First-principles data

DFT (r2SCAN) gives the thorium manganese silicide Th₂MnSi₃ in P6/mmm an E_f of -0.69 eV/atom.

DFT (r2SCAN) predicts that TiNiSi-type SnPdLa has a V/N of 24.6 Å³ per atom.

DFT (r2SCAN) gives the lead mercury fluoride PbHgF₄ in I4₁/amd a V/N of 15.6 Å³ per atom.

hybrid DFT (HSE06) gives the calcium cadmium fluoride CaCdF₄ in R3̄m a calculated direct gap Eg^dir of 6.95 eV.

r²SCAN+rVV10 gives Rb₄OBr₂ in I4/mmm a bulk modulus B0 of 17 GPa.

DFT (r2SCAN) gives Ag₃P₃H₄ in C2/c a magnetic moment of 0.00 μB/atom.

r²SCAN+U gives the potassium vanadium fluoride K₃VF₅ in P6₃/mcm a site magnetic moment (max.) of 2.26 μB, a net magnetization of 0.00 T and an energy of the lowest non-ferromagnetic order relative to the ferromagnetic state of -18 meV per magnetic atom.

DFT (r2SCAN) predicts that the strontium zinc bismuth antimonide SrZnBiSb in Pnma has a calculated electronic band gap of 0.00 eV.

r²SCAN+U gives the manganese iron oxide MnFeO₄ in Cmcm a V/N of 11.6 Å³ per atom.

When La2NiTiO6 (P21/c) is measured, the ordered moment is 2.05 μB (for Ni, 1.5 K, neutron powder diffraction). DFT-PBE gives La2NiTiO6 in P21/c a site magnetic moment (max.) of 1.52 μB, a net magnetization of 0.00 T and an energy of the lowest non-ferromagnetic order relative to the ferromagnetic state of -21 meV per magnetic atom.

DFT (r2SCAN) gives Sr₃La₂Pb₃ intermetallic in P6₃/mcm a V/N of 38.1 Å³ per atom.

PBEsol+DMFT at 600 K, paramagnetic predicts that the lithium chromium vanadium oxide LiCrVO₄ in Imma has a largest instantaneous local magnetic moment along one axis from DMFT of 3.05 μB, a DMFT long-time local moment along one axis in the paramagnetic state, maximum over sites of 2.9 μB and a DMFT band gap in the paramagnetic phase of 0.6 eV.